DFT results

orthorhombic ThSeF2 (Pmmn), keeping the ThSF2 lattice by DD-r2SCANH -> calculated E_g^dir 3.928 eV
orthorhombic ordered Hf0.5Zr0.5OSe (Pmm2) by AM05 (remark: doubtful: it includes the strain energy of another functional's geometry) -> ΔE_f -2.14 eV/atom
Rb2KAs (P63/mmc), +1% biaxial strain in the (0001) plane by LAK -> calculated bandgap energy 0.36 eV
tetragonal Ti5Mo3 (P4/mmm) by r²SCAN -> volume per atom 16.3 Å^3/atom
MgCoO2 (P4/mmm) by TM (remark: not the ground state) -> density of states within about 0.4 eV of the Fermi energy 0.533 states/eV per atom, spin polarisation near the Fermi level -41.83 %, largest atomic spin magnetic moment 2.170 Bohr magnetons
orthorhombic VTe (Cmcm) by AM05 -> largest atomic spin magnetic moment 2.238 Bohr magnetons
tetragonal Cu2CoSnSe4 (I-42m) by PBEsol -> density of states within about 0.2 eV of the Fermi energy 0.543 states/eV per atom, spin polarisation near the Fermi level -45.72 %, largest atomic spin magnetic moment 1.785 Bohr magnetons
cubic Ta3Ag (Pm-3n) by r²SCAN -> density of states within about 0.2 eV of the Fermi energy 1.463 states/eV per atom, Voigt–Reuss–Hill shear modulus 55.68 GPa, polycrystalline Young's modulus (Hill) 152.5 GPa, C11 355.2 GPa, C12 114.5 GPa, C44 31.30 GPa
monoclinic ordered W0.4Mo0.6 (C2/m), keeping the Nb2Mo3 lattice by LDA -> calculated bandgap energy 0.00 eV
tetragonal MnPd (P4/mmm), under biaxial strain of +3% in the (001) plane by SevenNet-0 (machine-learned potential) (remark: not the ground state; doubtful: it relaxed to a cell whose proportions differ from the given one's by over 8%) -> volume per atom 15.3 Å^3/atom [measured: unstrained MnPd (P4/mmm): volume = 14.84 Å³/atom (diffraction)]
trigonal VSn4S10 (P-3m1) by rev-vdW-DF2 -> ΔE_f -0.57 eV/atom
monoclinic Li2BaSnSTeSe2 (Cm) by LDA -> calculated E_g^dir 1.182 eV